Computed values

crystal; symmetry; case; functional; remark; result; measured
BaSrCaWO6; I-4; -; MACE-MPA-0 (machine-learned potential); -; volume 14.9 Å³/atom; -
CuC2N3; Cmcm; -; r²SCAN+D3(BJ); without LO-TO splitting; highest zone-center phonon frequency 2405 cm-1; highest zone-centre phonon = 2294 cm⁻¹ (powder, Raman and infrared spectroscopy)
gamma-P3N5; Imm2; at 8 GPa; PET-OMat-S (machine-learned potential); -; volume 9.0 Å³/atom; P3N5 (Imm2) at ambient pressure: volume = 9.25 Å³/atom (diffraction)
Sr5MgS6; C2/m; -; GGA-PBEsol; -; "hole mass (harmonic mean over directions) 0.500 m_e; shear modulus (Hill average) 34.10 GPa; Young's modulus (Hill average) 84.86 GPa; Poisson's ratio (Hill average) 0.244; longitudinal speed of sound in a polycrystal 5.283 km/s"; -
Pt2AgGa2; P-3m1; on the lattice of Pt2ZnGa2; HISS; -; lowest optical phonon at the zone centre (negative if imaginary) 89.25 cm⁻¹; -
Sc4CS2; Cmmm; -; GGA-PBEsol; -; bulk modulus 92 GPa; -
SrMg3O4; Pm-3m; -; r²SCAN; -; theoretical smallest direct gap 2.877 eV; -
Mg3HgO4; Imm2; -; GGA-PBEsol; -; volume 12.6 Å³/atom; -